DFT results

B1 ZnO(1 1 0) surface, film thickness 15.1 Å; PET-OMAD-S (machine-learned potential); surface formation energy: 1.56 J m⁻²
Pd4SeS7 in R3; DFT-PBE; volume per atom: 18.0 Å3/atom
rock-salt LaAs(0 0 1) surface in No. 225, film thickness 15.5 Å; DFT-r2SCAN; valence band maximum below the vacuum level: 3.82 eV
ordered In0.25Ga0.5Al0.25P in No. 8; DFT-PBEsol; separation of the closest pair of atoms: 2.340 Å
Zr2CS MAX phase in No. 194, neutral S interstitial, supercell of 32 atoms; DFT-r2SCAN; largest displacement of a host atom: 1.378 Å
Sc2O3 in No. 167; DFT-PBEsol; volume per atom: 11.5 Å3/atom [lab value: Sc2O3 (Ia-3): volume 11.80 Å³/atom (diffraction)]
LiZn(0 0 1) surface in No. 227, film thickness 4.5 Å; rSCAN; near-Fermi-level density of states (DOS, window half-width ≈ 0.2 eV): 0.383 states/eV per atom
NbVB4 in No. 71; PET-MAD-S 1.6 (machine-learned potential); GH: 205.2 GPa; Hill-averaged Young's modulus: 469.8 GPa; highest Gamma-point phonon wavenumber of the calculated cell: 843.0 1/cm; ΔE_mix vs. P6/mmm NbB2 and P6/mmm VB2: 35.02 meV atom⁻¹; Poisson's ratio νH in the Hill approximation: 0.145; vL (polycrystal): 9.041 km s⁻¹
Se in No. 152, Br on a lattice site, 1 in every 27 substituted; PBE+D3(BJ); lattice parameter along the a axis: 4.045 Å; lattice constant c: 5.208 Å; average distance from the impurity site to the 2 nearest atoms: 2.694 Å; relative change in mean atomic volume: 0.499 %
Cu(1 1 0) surface in No. 225, film thickness 5.0 Å; revPBE; work function φ: 3.92 eV [lab value: work function 4.7 eV (fcc, (110) face)]
orthorhombic NiGe(0 0 1) surface, film thickness 8.8 Å; DFT-PBE; work function φ: 4.49 eV
BiSbS3, 2D slab; DFT (LDA) (remark: doubtful: it includes the strain energy of another functional's geometry); formation energy: -0.34 eV/atom
GeSi2N4 in Pm; DFT-r2SCAN; lattice parameter along the a axis: 7.741 Å; unit-cell parameter b: 2.963 Å; lattice constant c: 7.754 Å
K3B2Ta2NbO12 in No. 38; MACE-MPA-0 (machine-learned potential); highest Gamma-point phonon wavenumber of the calculated cell: 1279 1/cm; ΔE_mix vs. P-62m K3B2Ta3O12 and P-62m K3B2Nb3O12: 0.464 meV atom⁻¹
Zn4SeS3 in P-43m; DFT-r2SCAN; lattice parameter along the a axis: 5.458 Å
PbLa2O4 in No. 63; DFT-PBE; formation energy: -2.62 eV/atom
ordered W0.5Mo0.5 in No. 12; vdW-DF-cx; near-Fermi-level density of states (DOS, window half-width ≈ 0.2 eV): 0.531 states/eV per atom
Au2Ag7Sn3 in No. 38; DFT-PBEsol; formation energy: 0.05 eV/atom
GeSn3Si2N8 in Pm; GLLB-SC; conduction-band effective mass: 0.27 m0
ordered Ga0.5AlIn0.5O3 in No. 146; HSE06@PBE; theoretical largest energy gap near the Fermi level: 4.944 eV; theoretical energy separation between the highest filled and lowest empty states: 4.944 eV
ordered Hf0.5Zr0.5TiN2O in No. 1; DFT-PBE; conduction-band effective mass: 1.47 m0
ordered Zr0.5Ti0.5NI in No. 25; MACE-MPA-0+D3(BJ) (machine-learned potential); volume per atom: 22.6 Å3/atom
Nb2WMo in Cmmm, (010) surface, 9.1 Å film; DFT-r2SCAN (remark: doubtful: it includes the strain energy of another functional's geometry); surface formation energy: 2.67 J m⁻²
TiWO5 in No. 31; PET-MAD-S 1.6 (machine-learned potential); volume per atom: 13.1 Å3/atom
zinc-blende FeN in F-43m, (110) surface, 6.0 Å film; WC (remark: doubtful: the gap is so narrow that the bands may be crossed or inverted); theoretical E_gap: 0.02 eV
RhIrO4(1 0 0) surface in No. 65, film thickness 6.4 Å; DFT-PBE; work function φ: 6.31 eV
CsAuO(1 0 0) surface in No. 63, film thickness 5.8 Å; HSE06@PBE; theoretical direct gap Eg,dir: 2.303 eV
monoclinic BaBiO3 in No. 12, N dopant on an O site (3-fold site), 4.17% N-doped; DFT-r2SCAN; near-Fermi-level density of states (DOS, window half-width ≈ 0.4 eV): 0.096 states/eV per atom
CaF2, film with its surfaces parallel to the (111) planes, approximately 13 Å thick; DFT-PBEsol; valence band maximum below the vacuum level: 8.07 eV
Bi2OS2 in No. 129, 2D slab, layer number N = 1; r2SCAN+D3(BJ); valence band maximum below the vacuum level: 5.09 eV
CrReO4 in No. 215; DFT-r2SCAN; bulk modulus B: 88 GPa
B1 SrS(0 0 1) surface, film thickness 11.8 Å; DFT-PBEsol; valence band maximum below the vacuum level: 4.54 eV